DFT (PBEsol) predicts that wolframite-type NiMoO₄ (-3% biaxial strain in the (001) plane, other dimensions held) has a maximum local spin moment of 1.365 μB, an energy relative to the unstrained structure of 24.78 meV atom⁻¹ and an average in-plane stress (σ_xx + σ_yy)/2 (tensile > 0) of -13.26 GPa. When unstrained NiMoO4 (C2/m) is measured, the ordered moment is 1.62 μB (for Ni, 1.5 K, neutron powder diffraction).
SevenNet-0 (machine-learned potential) gives Co₆PtGe₄ (No. 156) an average volume per atom of 13.4 Å3/atom.
DFT (PBEsol) predicts that Rh₃Co₄Ni (No. 6) has a magnetic moment of 1.06 Bohr magnetons per atom.
hybrid DFT (HSE06) predicts that dolomite-type MgCdC₂O₆ (No. 148) has a m_e* of 0.89 m_e.